formula	space group	system	experiment	theory	result
TaNi3	P21/m	-	-	LAK	μ_spin(Ni) 0.00 μB
Ni31Si12	P321	-	-	PBE0	μ_spin(Ni) 0.00 μB
olivine NiLiPO4	-	-	ordered moment = 2.2 μB (olivine, for Ni)	GGA-PBE	μ_spin(Ni) 1.56 μB
β-NiS	-	-	NiS (B8 (NiAs type), P63/mmc): ordered moment = 1.5 μB (for Ni, at 0 K)	HSE	μ_spin(Ni) 1.21 μB
CdCl2-type NiCl2	-	-	ordered moment = 2.11 μB (CdCl2 type, for Ni)	HSE	μ_spin(Ni) 1.68 μB
bunsenite (NiO)	-	-	ordered moment = 2 μB (for Ni, bulk)	r²SCAN0	μ_spin(Ni) 1.72 μB
spinel Ni3S4	-	-	-	rVV10	μ_spin(Ni) 0.00 μB
monoclinic NiNaO2	-	-	ordered moment = 1 μB (monoclinic Jahn-Teller distorted layered structure, powder, for Ni, neutron diffraction)	MS2	μ_spin(Ni) 0.81 μB
Ni2SiO4	Fd-3m, cubic	-	Ni2SiO4 (Pnma): ordered moment = 2.03 μB (for Ni, 2 K, neutron powder diffraction)	revPBE	μ_spin(Ni) 1.57 μB
gamma′-Ni3Al	Pm-3m	-	ordered moment = 0.075 μB (cubic Cu3Au type (L1_2), for Ni, magnetisation)	AM05	μ_spin(Ni) 0.24 μB
InTiNi2	Fm-3m, cubic	-	-	rVV10	μ_spin(Ni) 0.00 μB; μ_spin(Ti) 0.00 μB
perovskite NiKF3	-	-	ordered moment = 1.9 μB (perovskite, for Ni, neutron diffraction)	HSE	μ_spin(Ni) 1.75 μB
Heusler Ni2HfAl	Fm-3m	-	-	BEEF-vdW	μ_spin(Ni) 0.00 μB
β′-AlTiNi2	-	-	-	BEEF-vdW	μ_spin(Ni) 0.00 μB
trirutile Ta2NiO6	-	r2SCAN+U relaxed structure	ordered moment = 1.93 μB (tri-rutile, for Ni, 2 K, neutron powder diffraction)	r²SCAN with its own U and V	μ_spin(Ni) 1.77 μB
MnCoNiLi3O6	C2, monoclinic	-	-	vdW-DF3-opt2	μ_spin(Ni) 1.41 μB; μ_spin(Mn) 2.40 μB